Compound & Symmetry & Case & Method & Result & observed \\
\hline
WTa2Si2C5 & R3m, no. 160 & - & PET-OMAD-S (machine-learned potential) & shear modulus (Hill average) 74.45 GPa; Young's modulus (Hill average) 200.3 GPa; elastic constant C11 340.1 GPa; elastic constant C12 129.6 GPa; elastic constant C13 153.2 GPa; elastic constant C33 404.5 GPa & - \\
AgWP2S6 & P2/c, no. 13 & - & rev-vdW-DF2 & volume 19.8 Å³ per atom & - \\
C34H44 & P-1 & at 3 GPa & GW (G₀W₀@r2SCAN) & calculated band gap 2.89 eV & - \\
Ni & Im-3m, no. 229 & - & EAM (force field) & volume 11.0 Å³ per atom & Ni (Fm-3m): volume 10.94 Å³/atom (diffraction) \\
Nb2W3Mo4 & P-3m1, no. 164 & - & HISS & density of states within about 0.2 eV of the Fermi level 0.280 states/eV per atom & - \\
CrTi2HfN4 & R3m, no. 160 & at 6 GPa & OFR2 & calculated band gap 0.00 eV & - \\
In5GaAl2N4P4 & Pm, no. 6 & - & DFT (PBEsol) & volume 18.2 Å³ per atom & - \\
Sr5PbSe6 & P-31m, no. 162 & - & HSE06 hybrid DFT & formation energy -1.91 eV per atom & - \\